DFT results

HfZrSe4 [C2/m] was studied in PBE+D3(BJ), where its mean atomic volume equals 24.2 A^3/atom.
Within DFT (PBE), CdHgSe2 [P3m1] is found to have a mean atomic volume of 30.3 A^3/atom.
SnSi3O8 [C2] was studied in SevenNet-0 (machine-learned potential), where its mean atomic volume equals 16.5 A^3/atom.
Within DFT (PBE), GaBiO3 [R-3c] is found to have a mean atomic volume of 12.0 A^3/atom.
Within DFT (PBEsol), niobium(III) nitride [I4_1md] is found to have a mean atomic volume of 10.8 A^3/atom. Measurements on NbN (Fm-3m) find a volume of 10.57 Å³/atom (diffraction).
Within DFT (r2SCAN), LaSnPt2 [P4/mmm] is found to have a mean atomic volume of 21.5 A^3/atom.
Within rVV10, iron(III) oxychloride [P2/c] (-1% uniaxial strain along [100]) is found to have a mean atomic volume of 16.2 A^3/atom. In the lab, unstrained FeOCl (Pmmn) shows a volume of 16.47 Å³/atom (diffraction).
Within DFT (PBE), ZrTi3O8 [P2/m] (-1.5% biaxial strain in the (100) plane) is found to have a mean atomic volume of 11.1 A^3/atom.
Within DFT (PBE), 2H-gallium monoarsenide is found to have a mean atomic volume of 23.7 A^3/atom. As measured, GaAs (F-43m) has a volume of 22.59 Å³/atom (diffraction).
Within DFT (PBE), Be8NiZn4 [I4/mmm] is found to have a mean atomic volume of 10.5 A^3/atom.
Within PBE+D3(BJ), AlB5N6 [P3m1] is found to have a mean atomic volume of 10.3 A^3/atom.
Within r2SCAN+D3(BJ), CdSnO2 [P4/nmm] is found to have a mean atomic volume of 15.9 A^3/atom.